DFT results

[vdW-DF3-opt2] InVO4 (No. 63): formation energy = -2.20 eV per atom
[BLYP] zincblende CuCl (No. 216): static dielectric constant = 12.6 [measured: static permittivity 7.5 (zincblende, clamped)]
[HSE06 with spin-orbit coupling] K3CdB5O10 (No. 14), structure from r2SCAN relaxation: calculated least direct gap = 5.72 eV
[PBEsol] Lu5In3 (No. 193): formation energy = -0.36 eV per atom
[vdW-DF-cx] KI (No. 225) (remark: without LO-TO splitting): highest zone-center phonon frequency = 101 cm⁻¹ [measured: KI (Fm-3m): highest zone-centre phonon 101 cm⁻¹ (film, far-infrared transmission)]
[r2SCAN0] tetragonal BiOCl (P4/nmm): calculated band gap = 4.54 eV [measured: optical gap 3.36 eV (at an unstated temperature, by diffuse reflectance, on a powder of 21 nm crystallites)]
[revPBE+D3] chalcopyrite AgInSe2 (I-42d): calculated least direct gap = 0.06 eV [measured: band gap 1.18 eV]
[BLYP] alpha-BeH2 (No. 72): bulk modulus = 19 GPa
[PBE+U] berthierite (FeSb2S4): spin moment of Fe = 3.48 μB
[LAK] Tl3CuNb2Se12 (No. 14): volume = 29.6 Å³ per atom [measured: volume 26.09 Å³/atom (175 K, diffraction)]
[AM05] BaCuSeF (P4/nmm): volume = 19.9 Å³ per atom
[RPBE] CsCl-type TlBr (No. 221): volume = 37.1 Å³ per atom [measured: volume 31.52 Å³/atom (diffraction)]
[optB88-vdW] Al2W3O12 (Pbcn): calculated least direct gap = 4.51 eV
[BEEF-vdW] rocksalt CeN: net magnetic moment = 0.37 μB per atom
[HSEsol] Ni3Sn4 (No. 12): bulk modulus = 126 GPa
[BLYP] AlB2-type ErSi2: formation energy = -0.27 eV per atom
[r2SCANh] Li2MoO3(TeO3) (P21/c): calculated band gap = 4.15 eV
[vdW-DF-cx] YFe3 (R-3m): volume = 14.4 Å³ per atom
[LDA] wurtzite CdS (P63mc): static dielectric constant = 9.5 [measured: static permittivity 9.53 (300 K, for longitudinal acoustic mode)]
[revPBE+D3] LaIn3 (No. 221): longitudinal speed of sound = 3.64 km/s, transverse speed of sound = 2.09 km/s, Debye temperature = 233 K [measured: Debye temperature 168.5 K (calorimetric, from lattice specific heat above 20 K)]
[MS2] TiBr4 (No. 205): lattice constant a = 11.713 Å [measured: a = 11.25 Å (cubic, SnI4 type)]
[rev-vdW-DF2] SrCu2O2 (No. 141): formation energy = -1.51 eV per atom
[revPBE] spinel Co3O4: elastic constant C33 = 283 GPa, elastic constant C44 = 92.3 GPa, elastic constant C66 = 92.3 GPa
[PBE] Cs2W3O9(TeO3) (P63) (remark: of the electrons alone, at long wavelengths): refractive index = 2.07, birefringence = 0.191
[r2SCAN+D3] CeWO4Cl (Pc): volume = 15.7 Å³ per atom [measured: volume 15.78 Å³/atom (298 K, diffraction)]
[PBE] defect chalcopyrite HgGa2S4: volume = 23.7 Å³ per atom [measured: volume 22.21 Å³/atom (diffraction)]
[revPBE+D3] pseudo-hollandite TlCr5Se8 (remark: D3 may have made this false): volume = 21.0 Å³ per atom [measured: volume 20.76 Å³/atom (diffraction)]
[revPBE] Tl3AsS4 (Pnma) (remark: it relaxed far from the starting structure): formation energy = -0.30 eV per atom
[r2SCAN+D3] alpha-Ti (P63/mmc): isotropic shear modulus = 54.5 GPa, isotropic Young's modulus = 142 GPa, isotropic Poisson's ratio = 0.305, elastic constant C11 = 196 GPa, elastic constant C12 = 90.8 GPa, elastic constant C13 = 79.1 GPa [measured: shear modulus 44.8 GPa (99.0% Ti), Young's modulus 116 GPa (α, hcp, annealed), Poisson's ratio 0.321 (293 K), C11 162.4 GPa (hcp, single crystal, 298 K), C12 92 GPa (α, hexagonal close-packed, single crystal, 298 K, adiabatic), C13 69 GPa (hcp alpha, single crystal, ultrasonic)]
[r2SCAN] CeIn3 (No. 221): spin moment of Ce = 0.96 μB [measured: ordered moment 0.48 μB (for Ce, neutron diffraction)]
[revPBE] Ti2InC (P63/mmc): volume = 15.5 Å³ per atom
[vdW-DF2] orthoferrite SmFeO3: volume = 12.5 Å³ per atom [measured: volume 11.64 Å³/atom (296 K, diffraction)]